DFT results

BaVRuO₆ (11-20) surface (P312, trigonal), film 7.7 angstroms in thickness by DFT (PBEsol) (remark: not the ground state) => largest spin moment on one atom 1.121 μB
Ba₃SrFe₂O₉ (P-3m1, trigonal) by MS-B86bl (remark: not the ground state) => largest spin moment on one atom 2.335 μB
InCrO₂ (R-3m, rhombohedral) by HSE06 hybrid DFT => largest spin moment on one atom 2.640 μB
K₂MnH₆ (110) surface (Fm-3m, cubic), film 5.7 angstroms in thickness by DFT (PBEsol) => largest spin moment on one atom 2.423 μB
FeCo₃Al₂ (P4/mmm, tetragonal), Ni incorporated on the Co sublattice (NiCo) (8-fold site), 1 out of 12 by r2SCAN meta-GGA => largest spin moment on one atom 2.967 μB
double perovskite La₂NiTiO₆ by optPBE-vdW => largest spin moment on one atom 1.529 μB; vs expt.: ordered moment 2.05 μB (for Ni, 1.5 K, neutron powder diffraction)
ordered Cs₁.₅K₀.₅S (P-4m2, tetragonal), Bi incorporated on the S sublattice (BiS), 1 out of 8 by HSE06 hybrid DFT (remark: doubtful) => largest spin moment on one atom 0.631 μB
cobalt(II) pyrophosphate (Co₂P₂O₇) (P2₁/c, monoclinic) by r2SCAN+rVV10 (remark: not the ground state) => largest spin moment on one atom 2.655 μB
NiO (R-3m) by LMBJ => largest spin moment on one atom 1.740 μB; vs expt.: ordered moment 2 μB (rhombohedral, for Ni, neutron diffraction)
ordered Cs₀.₇₅Rb₀.₂₅Br (Cmmm, orthorhombic), Se incorporated on the Br sublattice (SeBr) (next to 5 Cs and 1 Rb), 1 out of 16 by vdW-DF2 (remark: doubtful: differences from other cells or methods may come from unequal k-meshes, smearings or other settings) => largest spin moment on one atom 0.487 μB
potassium tetrafluoromanganate(III) (KMnF₄) (P2₁/c, monoclinic), (010) surface plane, film 11.5 angstroms in thickness by HSE06 hybrid DFT => largest spin moment on one atom 3.441 μB
Ba2RuAlO6 (Fm-3m) by SOGGA (remark: not the ground state; doubtful: the moment doesn't fit the electron count, so bands are partly filled on this k-mesh) => largest spin moment on one atom 1.746 μB
barium manganese fluoride (BaMnF₄) (Cmc2₁, orthorhombic) by DFT (PBEsol) (remark: not the ground state) => largest spin moment on one atom 4.291 μB; vs expt.: ordered moment 4.8 μB (for Mn, neutron diffraction)
BaY₂NiO₅ (100) surface (Immm, orthorhombic), film 7.5 angstroms in thickness by HSE06 hybrid DFT (remark: not the ground state) => largest spin moment on one atom 1.702 μB
monoclinic iron orthoniobate (P2/c, monoclinic), neutral native Nb interstitial (Nbᵢ), simulation box of 24 atoms by DFT (PBEsol) => largest spin moment on one atom 3.496 μB
MgLa₂VO₆ (R-3, rhombohedral) by TASK => largest spin moment on one atom 1.044 μB
wurtzite aluminum nitride, Nb incorporated on the Al sublattice (NbAl), 1 out of 24 by r2SCAN+D3(BJ)-ATM (remark: doubtful: differences from other cells or methods may come from unequal k-meshes, smearings or other settings) => largest spin moment on one atom 0.968 μB
ErSeI (Pmmn, orthorhombic) by r2SCAN+D3(BJ) (remark: not the ground state) => largest spin moment on one atom 2.946 μB
CoSnF₆ (10-10) surface (R-3, rhombohedral), film 4.5 angstroms in thickness by DFT (PBEsol) => largest spin moment on one atom 2.478 μB
KNiCl3 (C2/m) by DFT-LDA => largest spin moment on one atom 1.361 μB
defect chalcopyrite manganese gallium selenide by DFT-LDA => largest spin moment on one atom 4.644 μB; vs expt.: ordered moment 4.8 μB (for Mn, neutron powder diffraction at 4.2 and 3 K)
MnVSe₃ (Pm, monoclinic), neutral Mn vacancy defect (Va_{Mn}), simulation box of 30 atoms by rVV10 (remark: doubtful) => largest spin moment on one atom 3.076 μB
TmVO4 (I41/amd), (110) surface, 7.5 Å film by DFT (PBEsol) => largest spin moment on one atom 1.872 μB
gurimite (barium orthovanadate), Zr incorporated on the Ba sublattice (Zr_{Ba}) (6-fold site), 16.7% Zr doping by r2SCAN meta-GGA (remark: doubtful: two programs disagree under PBEsol) => largest spin moment on one atom 1.504 μB